Simulation summary

| formula | space group | system | experiment | method | remark | result |
|---|---|---|---|---|---|---|
| ordered Mg₀.₂₅Hg₀.₇₅Se | P4̄3m | - | - | PET-OMAD-S (machine-learned potential) | - | shear sound speed (polycrystalline) 1.425 km s⁻¹; Debye temperature (elastic) 157.4 K |
| Mo₄TiTa | P3̄m1 | - | - | DFT-r2SCAN | - | e-ph resistivity at 300 K (I ∥ ab) 10.42 uOhm cm; phonon-limited resistivity along the c axis at 300 K 10.45 uOhm cm; total EPC strength λ 0.383; electronic mean free path ℓ at 300 K 8.162 nm |
| 1T-TaS2 | P-3m1 | +1.2% uniaxial strain along [11-20] | - | HSE06+D3(BJ) | - | calculated electronic band gap 0.00 eV |
| Pb4SnS3Te2 | Imm2 | - | - | DFT-r2SCAN | doubtful: the cells may differ in a second way, such as a distortion that only some of them made, so their differences needn't come from the stated change | electron band mass 0.17 m₀ |
| Al₆ZnCa₂ | C2/m | - | - | PET-MAD-S 1.6 (machine-learned potential) | without LO-TO splitting | ω_max(Γ) 353 cm^-1 |
| Ga₂NiSe₄ | I4̄ | - | - | DFT-PBEsol | - | crystallographic density Dx 5.484 g/cm³; average nearest-neighbor distance ⟨dNN⟩ 2.346 Å; lattice constant a 5.356 Å; unit-cell parameter c 10.85 Å; average distance from the Ni site to its 4 nearest neighbors 2.311 Å |
| BiLi₂K | Pmmn | - | - | DFT-PBEsol | - | formation energy -0.50 eV per atom |
| ordered BaS₀.₂₅Se₀.₇₅ | Cmmm | ε_biax = +2.4% in the (100) plane, all other strains zero | - | B1WC | - | calculated electronic band gap 2.95 eV |
| xenon(II) fluoride | I4/mmm | under 2 GPa | - | rVV10 | - | volume per atom 18.8 A^3/atom |
| GeGa₂O₄ | Ama2 | - | - | DFT-r2SCAN | - | calculated electronic band gap 3.86 eV |
| silicon monophosphide | R3̄m | (0001) in-plane biaxial strain of +2% | unstrained SiP (Cmc21): band gap 1.71 eV | HSE06+D3(BJ) | - | calculated electronic band gap 0.86 eV |
| ordered In₀.₇₅Ga₀.₂₅Se₀.₇₅S₀.₂₅ | Cm | [001] axis strained uniaxially by +0.5% | - | r2SCAN+D3(BJ) | - | wavenumber of the lowest-lying optical phonon at the Brillouin zone centre (negative if imaginary) 44.51 cm^-1 |
| TaGaBaO₅ | C2/c | - | - | DFT-PBEsol | - | formation energy -2.73 eV per atom |
| ordered Cs₀.₅Rb₀.₅BiF₄ | C2 | - | - | DFT-HSE06 | - | calculated smallest direct gap 6.103 eV |
| ordered Cs₁.₅Li₁.₅As | R3̄m | - | - | DFT-HSE06 | - | volume per atom 34.3 A^3/atom |
| InAl3P3As | Pmm2 | -0.75% biaxial strain in the (001) plane | - | PBEsol+D3(BJ) | - | calculated electronic band gap 1.22 eV |
| Ru2IrSi3 | P4/mmm | - | - | DFT-HSE06 | - | calculated electronic band gap 0.00 eV |
| MoMgCl₆ | R3̄ | - | - | DFT-r2SCAN | - | formation energy -1.45 eV per atom |
| NiCo₂Ru₂ | P2/m | (001) in-plane biaxial strain of -3% | - | DFT-r2SCAN | - | DOS near EF (about ±0.2 eV) 1.023 states/eV per atom; spin polarization near the Fermi level -25.86 %; maximum site-projected spin moment 2.035 μ_B; strain energy per atom 39.76 meV per atom; average in-plane normal stress (+ tensile, − compressive) -18.46 GPa |
| CuYMgAsP | Cm | - | - | DFT (LDA) | - | formation energy -0.90 eV per atom |
| Al₂AgRu₃Ti₂ | P4/mmm | - | - | r2SCAN+SOC | - | calculated electronic band gap 0.00 eV |
| Mg₂GeZn₂O₅ | R3m | - | - | DFT-r2SCAN | without LO-TO splitting | ω_max(Γ) 599 cm^-1 |
| KLaSn2O6 | C2/m | - | - | DD-r2SCANH+SOC | - | calculated electronic band gap 5.85 eV |
| BiInS | C2/m | - | - | PET-OMat-S+D3(BJ) (machine-learned potential) | - | volume per atom 28.7 A^3/atom |
| YLuMg | I4mm | - | - | DFT-PBEsol | without LO-TO splitting | ω_max(Γ) 202 cm^-1 |
| potassium metaaluminate | Pna2₁ | - | - | DFT-HSE06 | - | wavenumber of the lowest-lying optical phonon at the Brillouin zone centre (negative if imaginary) 66.33 cm^-1 |
| GaFe₂MoN | P4/mmm | - | - | DFT-r2SCAN | - | total magnetic moment per atom 0.81 μB per atom |
| ZnRbSb | P6̄m2 | fixed KZnSb cell | - | DFT-HSE06 | - | calculated electronic band gap 1.19 eV |
| ordered SnPbSTe₀.₅Se₀.₅ | Pm | - | - | r2SCAN+rVV10 | without LO-TO splitting | ω_max(Γ) 267 cm^-1 |
| V₃TaC₂N₂ | P3m1 | - | - | PET-OMAD-S (machine-learned potential) | - | C44 224.3 GPa; VRH Poisson's ratio 0.228; vL (polycrystal) 8.206 km s⁻¹; shear sound speed (polycrystalline) 4.874 km s⁻¹; Debye temperature (elastic) 764.3 K |
| AlAsO4 | Cmmm | - | AlAsO4 (trigonal, P3121): density 3.36 g/cm³ (293 K, X-ray density) | DFT-r2SCAN | - | crystallographic density Dx 5.133 g/cm³; average nearest-neighbor distance ⟨dNN⟩ 1.828 Å; lattice constant a 5.995 Å; cell length b 6.328 Å; unit-cell parameter c 2.829 Å; minimum Al–neighbor distance d_min 1.855 Å |
| Ba2RuAlO6 | Fm-3m | +4.5% shear strain between [110] and [001] | - | SevenNet-l3i5 (machine-learned potential) | not the ground state | strain energy per atom 8.608 meV per atom; shear stress 4.798 GPa |